Calculated properties

## rock-salt thorium(IV) carbide (Fm3̄m)
r2SCAN results
formation energy: -0.41 eV/atom
measured: formation enthalpy -29.6 kcal/mol (298.15 K, combustion calorimetry)

## orthorhombic Fe₇C₃ (Pnma)
B3LYP results
remark: it relaxed far from the starting structure
bulk modulus: 147 GPa
measured: Fe7C3 (hexagonal, ferromagnetic, P63mc): bulk modulus 186 GPa (300 K, powder XRD in diamond-anvil cell)

## Ca₃Al₂Si₃O₁₂ (Ia3̄d)
PBE results
longitudinal speed of sound: 8.96 km/s
transverse speed of sound: 5.26 km/s
Debye temperature: 787 K
measured: longitudinal speed of sound 9.29 km/s (grossular garnet, 300 K, isotropic average from elastic moduli), transverse speed of sound 5.5 km/s (from the shear modulus), Debye temperature 819 K (298 K, from elastic constants)

## anti-La2O3-type Mg₃Sb₂
revPBE+D3 results
computed least direct gap: 1.33 eV

## Ag6Mo10O33 (P-1)
r2SCAN0 results
electronic permittivity: 4.07

## α-BIBO (C2)
r2SCANh results
computed band gap: 5.23 eV
measured: band gap 4.55 eV (single crystal)

## LaRh (Cmcm)
HSE06 results
lattice constant a: 3.948 Å
lattice constant b: 10.769 Å
lattice constant c: 4.378 Å

## double perovskite Sr₂CaWO₆ (P2₁/c)
vdW-DF-cx results
formation energy: -2.96 eV/atom